First-principles data

yttrium phosphide (YP) (space group Fm-3m) by GGA-PBE => volume 22.9 Å³/atom [experiment: volume 22.57 Å³/atom (diffraction)]
SnZn2GeO6 (space group R3), (10-10) biaxial strain, ε∥ = +1.6%, ε⊥ = 0 by HSE06@PBE => calculated smallest direct gap 2.897 eV
CoFe3Er2Si4 (space group P-4m2) by GGA-PBE => formation energy -0.73 eV/atom
AlGaN2 (space group P-6m2) by HSE06@PBE => calculated band gap 3.10 eV
GeSi7 (space group Amm2) by GFN1-xTB (tight binding) => calculated band gap 0.25 eV
GaInSe2 (space group I4/mcm), +2.4% [100] uniaxial strain, lateral dimensions fixed by TASK => calculated smallest direct gap 0.637 eV
NiSrSi2O6 (space group C2/c) by GGA-PBEsol (remark: doubtful) => electron effective mass 2.67 m_e
In5PAs4 (space group I-4m2) by HSE => calculated smallest direct gap 0.304 eV
B1 magnesium telluride by MACE-MPA-0 (machine-learned potential) => volume 26.8 Å³/atom [experiment: MgTe (P63mc): volume 33.00 Å³/atom (diffraction)]
Ga2Co6Eu3 (space group Im-3m) by PBE+U => magnetic moment 1.34 μB/atom
VTiO4 (space group I-4m2), input structure: Imm2 by r²SCAN (remark: doubtful: it includes the strain energy of another functional's geometry) => formation energy -2.96 eV/atom
Mg2Na4SeS3 (space group P1) by SevenNet-l3i5 (machine-learned potential) => volume 26.1 Å³/atom
CoRu (space group P2/m) by MACE-MPA-0 (machine-learned potential) => formation energy 0.18 eV/atom
Al5Ni2 (space group R-3m), +1.6% (0001) biaxial strain by LAK => density of states within about 0.2 eV of the Fermi level 0.339 states/eV per atom
Au2AgN (space group P4/mmm), (001) biaxial strain, ε∥ = +1%, ε⊥ = 0 by HSE06+D3(BJ) => calculated smallest direct gap 1.253 eV
SnGeSeTe (space group Pmc21) by r2SCAN+rVV10 => lattice constant a 4.130 Å, lattice constant b 4.578 Å, lattice constant c 11.79 Å, density 5.926 g/cm³, mean distance to the nearest neighbour 2.647 Å, shortest distance from Se to its first shell of neighbours 2.513 Å